Calculated properties

We ran r2SCAN+D3(BJ) on C_N (next to 2 Ga and 2 In) in monoclinic ordered In0.4Ga0.4Al0.2N (Cm, no. 8) (1 of 25 replaced) and found that its total magnetic moment per cell is 1 Bohr magnetons and its maximum local spin moment is 0.389 Bohr magnetons. When orthorhombic BaAuGa2 (Cmcm, no. 63) is calculated with PBEsol, the bulk elastic modulus is 52 GPa. We ran mBEEF on a two-dimensional structure of hexagonal PbAt2 (P6_3mc, no. 186) (4L) and found that its electron effective mass is 0.20 m_0. We ran r²SCAN on Sb_Hg in tetragonal ordered Cd0.25Hg0.25Zn0.5Te (P-4m2, no. 115) (1 of 4 replaced) and found that its substitution energy is 2.2 eV. When a neutral Si vacancy (site 2 of 2) in SnSi6C7 (R3) (28-atom cell, from the pure elements) is calculated with PBEsol, the defect formation enthalpy ΔH_f is 8.1 eV. We ran r2SCAN+D3(BJ)-ATM on V_Sn (q = 0) in orthorhombic Pd5CuSn2 (Pbam, no. 55) (32-atom cell, chemical potentials of the pure elements) and found that its defect formation enthalpy ΔH_f is 2.3 eV. When orthorhombic CaMgC3 (Pmn2_1, no. 31) is calculated with GLLB-SC, the calculated band gap E_g is 2.6 eV. When Sb_Se (site 8 of 10) in monoclinic Ta2Nb2MoSe10 (Cm, no. 8) (1 of 30 replaced) is calculated with SOGGA (remark: doubtful: it includes the strain energy of another functional's geometry), the substitution energy is 1.7 eV. We ran MACE-MPA-0+D3(BJ) (machine-learned potential) on trigonal AsSCl (P3m1, no. 156) (remark: doubtful: it relaxed to a cell whose proportions differ from the given one's by over 8%) and found that its volume is 25 A^3/atom. We ran r2SCAN+rVV10 on Zr_Y in monoclinic Ba2CaYTe4 (P2/m, no. 10) (1 of 4 replaced) and found that its electronic DOS in a window of about ±0.4 eV centered on the Fermi energy is 0.344 states/eV per atom. When the (001) tetragonal ZnSe surface (P4_2/mnm, no. 136) (t_film = 12.0 Å) is calculated with HSEsol, the VBM depth below vacuum is 6.4 eV. In experiments on ZnSe (phase not stated), the ionisation energy is 6.82 eV (photothreshold). We ran TM on a sheet of HfMoSn3Se10 (Cm) (1 layer) (remark: doubtful: it includes the strain energy of another functional's geometry) and found that its formation energy is -0.5 eV atom⁻¹. We ran HSE06+D3(BJ) on triclinic Sb2SeTe2 (P-1, no. 2) and found that its calculated maximum gap around the Fermi energy is 0.464 eV and its calculated electronic gap between occupied and empty levels is 0.464 eV. As measured, Sb2SeTe2 (R-3m) has a band gap of 0.34 eV (296 K, optical transmission). When tetragonal Y2AuSi2 (P4/mbm, no. 127) is calculated with HSE06, the calculated band gap E_g is 0.0 eV. We ran DD-r2SCANH on a neutral N interstitial in ScInN2 (C2/c) (32-atom cell) (remark: doubtful) and found that its calculated maximum gap around the Fermi energy is 1.074 eV. When the (010) monoclinic TiSi3C4 surface (Cm, no. 8) (t_film = 7.8 Å) is calculated with PBEsol, the surface energy γ is 2.3 J m-2. When the (100) orthorhombic LuCoH3 surface (Cmcm, no. 63) (t_film = 3.5 Å) is calculated with PBEsol, the VBM depth below vacuum is 2.8 eV. When Al3GaNPAs2 (Cm) is calculated with rSCAN (remark: doubtful: it includes the strain energy of another functional's geometry), the formation energy is -0.7 eV atom⁻¹. We ran HSE06 on the (001) tetragonal Mo2IrNiGe2 surface (P-4m2, no. 115) (t_film = 12.6 Å) and found that its electronic DOS in a window of about ±0.2 eV centered on the Fermi energy is 0.357 states/eV per atom, its spin polarisation near the Fermi level is 1.56 % and its maximum local spin moment is 1.200 Bohr magnetons. We ran TASK on Mo_Fe (next to 3 Fe, 3 Ga and 6 Mn) in monoclinic Mn5Fe5Ga2 (C2/m, no. 12) (x_Mo = 20%) (remark: doubtful) and found that its electronic DOS in a window of about ±0.4 eV centered on the Fermi energy is 0.654 states/eV per atom, its spin polarisation near the Fermi level is -28.75 %, its total magnetic moment per cell is 25.42 Bohr magnetons and its maximum local spin moment is 3.377 Bohr magnetons. We ran r²SCAN on Sb_W in monoclinic WP2 (C2/m, no. 12) (1 of 12 replaced) and found that its substitution energy is 4.7 eV. When NiPd5InSn (Amm2) is calculated with PBEsol, the formation energy is -0.4 eV atom⁻¹. When the (11-20) surface of HgZn4STe4 (R3m) (8.5 Å film) is calculated with rev-vdW-DF2, the calculated band gap E_g is 1.3 eV. When the (110) surface of Hf2FeCu (P4/mmm) (8.8 Å film) is calculated with HSE12 (remark: doubtful), the work function φ is 4.0 eV.